HfPdAu2 (Pmmn) by DFT-r2SCAN => ΔH_f -0.7 eV per atom
rhombohedral Zr4CuC2N (R-3m) by DFT (LDA) (remark: doubtful: it includes the strain energy of another functional's geometry) => ΔH_f -1.0 eV per atom
orthorhombic GeSiCSn (Pmm2) by DFT (LDA) (remark: doubtful: it includes the strain energy of another functional's geometry) => ΔH_f 0.5 eV per atom
Be4SiGe3P2Sb2As4 (P1) by MACE-MPA-0 (machine-learned potential) => ΔH_f -0.1 eV per atom
Sc4IrCu2Al (R-3m) by DFT-r2SCAN => ΔH_f -0.6 eV per atom
tetragonal In4GaAs2Sb3 (I-4m2) by DFT-r2SCAN => ΔH_f -0.3 eV per atom
Sr3AsSb (Pmmn) by mBEEF (remark: doubtful: it includes the strain energy of another functional's geometry) => ΔH_f -1.2 eV per atom
cubic ordered V3Te0.5Se0.5 (Pm-3) by AM05 => ΔH_f -0.2 eV per atom
tetragonal intermetallic TiPd3 (I4/mmm) by DFT-r2SCAN => ΔH_f -0.6 eV per atom [experimental value: TiPd3 (P63/mmc): formation enthalpy = -260 kJ/mol (powder, direct synthesis calorimetry)]
monoclinic intermetallic V2W5 (C2/m) by MACE-MPA-0 (machine-learned potential) => ΔH_f -0.1 eV per atom
tetragonal lanthanum uranium arsenide (LaUAs2) (P4/mmm) by PBEsol+D3(BJ) (remark: doubtful: it includes the strain energy of another functional's geometry) => ΔH_f -0.9 eV per atom
SiSbTe3 (R-3), sheet, 1 layer by vdW-DF2 (remark: doubtful: it includes the strain energy of another functional's geometry) => ΔH_f 0.0 eV per atom
tetragonal intermetallic RhNi2Al3 (P4/mmm) by r²SCAN+rVV10 => ΔH_f -0.8 eV per atom
monoclinic ordered Ta3.5Nb0.5N3 (C2/m) by PET-OMat-S (machine-learned potential) => ΔH_f -1.0 eV per atom
monoclinic MgZnGaPN4 (Pc) by DFT-PBEsol => ΔH_f -0.7 eV per atom
tetragonal intermetallic Mg4Sc5Ni (P4/mmm) by r²SCAN+rVV10 (remark: doubtful: it includes the strain energy of another functional's geometry) => ΔH_f -0.1 eV per atom